Simulation summary

Crystal, Space group, Case, Method, Result, experimental value
LaMg7, #123, -1% biaxial strain in the (001) plane, DFT (LDA), DOS at the Fermi level 0.538 states/eV per atom, -
ZrNbCN, #123, -1.5% uniaxial strain along [100], DFT (LDA), DOS at the Fermi level 0.347 states/eV per atom; ⟨v_F⟩ 7.940 10⁵ m/s; E_strain 3.609 meV/atom; σ_uniaxial (tensile > 0) -6.808 GPa, -
Nb2Zr, #69, -, DFT (PBE), DOS at the Fermi level 1.597 states/eV per atom; ⟨v_F⟩ 3.991 10⁵ m/s, -
Si2GeC, #186, +4.5% biaxial strain in the (0001) plane, DFT (PBE), DOS at the Fermi level 0.166 states/eV per atom; E_strain 36.61 meV/atom; direction-averaged in-plane stress σ_ip (positive for tension) 8.259 GPa, -
TiNiPr2O6, #225, -, DFT (r2SCAN), DOS at the Fermi level 2.043 states/eV per atom; spin polarization ratio near the Fermi energy 100 %; maximum site-projected spin moment 2.032 μB, -
NiAlW2, #25, at 8 GPa, DFT (LDA), DOS at the Fermi level 0.961 states/eV per atom; ⟨v_F⟩ 2.712 10⁵ m/s, -
Bi2GaIn, #160, on the lattice of InGaSb2, RPBE, DOS at the Fermi level 0.072 states/eV per atom, -
VTaC2, #187, at 3 GPa, PBEsol+SOC, DOS at the Fermi level 0.407 states/eV per atom; ⟨v_F⟩ 4.403 10⁵ m/s, -
TaNb, Cmmm, on the lattice of TaMo, WC, DOS at the Fermi level 1.289 states/eV per atom; ⟨v_F⟩ 5.774 10⁵ m/s, -
gadolinium hexaboride, #221, -, DFT (PBE), DOS at the Fermi level 0.235 states/eV per atom; spin polarization ratio near the Fermi energy -62.14 %; VRH shear modulus G 95.34 GPa; VRH Young's modulus 240.6 GPa; elastic stiffness constant C11 463.5 GPa; elastic stiffness constant C12 20.58 GPa, "Young's modulus 209 GPa (polycrystal, 96.7% dense), C11 467 GPa (single crystal, 200 K, ultrasonic), C12 51 GPa (single crystal, 200 K, ultrasonic)"
MoWO4, #65, -, DFT (PBEsol), DOS at the Fermi level 0.297 states/eV per atom, -
ReMoSe4, #187, on the lattice of MoReS4, rVV10, DOS at the Fermi level 0.519 states/eV per atom, -
rock-salt HfN, Fm-3m, -, PW91, DOS at the Fermi level 0.310 states/eV per atom; ⟨v_F⟩ 10.83 10⁵ m/s, -
Gd3CeO4, Amm2, at 5 GPa, DFT (PBE), DOS at the Fermi level 0.825 states/eV per atom; spin polarization ratio near the Fermi energy -18.70 %; maximum site-projected spin moment 6.821 μB, -
zirconium(III) nitride, #187, on the lattice of NbN, AM05, DOS at the Fermi level 0.724 states/eV per atom; ⟨v_F⟩ 3.434 10⁵ m/s, -
NiSiN2, P3m1, +1.5% shear strain between [11-20] and [0001], DFT (PBEsol), DOS at the Fermi level 0.602 states/eV per atom; ⟨v_F⟩ 2.552 10⁵ m/s; E_strain 0.432 meV/atom; shearing stress 0.904 GPa, -
NbTiGeSi3, #5, "+1% uniaxial strain along [100], other dimensions held", DFT (PBEsol), DOS at the Fermi level 0.251 states/eV per atom; E_strain 1.538 meV/atom; σ_uniaxial (tensile > 0) 3.428 GPa, -
AlZr2N MAX phase, -, -, DFT (r2SCAN), DOS at the Fermi level 0.358 states/eV per atom, -
silicon ditelluride, #164, -, DFT (r2SCAN), DOS at the Fermi level 0.416 states/eV per atom; ⟨v_F⟩ 5.356 10⁵ m/s, -
RuRh, P2/m, -, DFT (LDA), DOS at the Fermi level 1.080 states/eV per atom, -
B1 hafnium(IV) carbide, -, -, PBEsol+SOC, DOS at the Fermi level 0.139 states/eV per atom, -
CrNb3N4, #44, at 6 GPa, optB88-vdW, DOS at the Fermi level 0.351 states/eV per atom, -
fcc platinum, -, +1.2% biaxial strain in the (111) plane, BLYP, DOS at the Fermi level 2.223 states/eV per atom; ⟨v_F⟩ 3.579 10⁵ m/s; E_strain 2.716 meV/atom; direction-averaged in-plane stress σ_ip (positive for tension) 2.115 GPa, -
V2O2ClBr, -, "ultrathin sheet, +2.4% biaxial strain in its plane", DFT (PBEsol), DOS at the Fermi level 0.785 states/eV per atom; spin polarization ratio near the Fermi energy 100 %; maximum site-projected spin moment 1.538 μB, -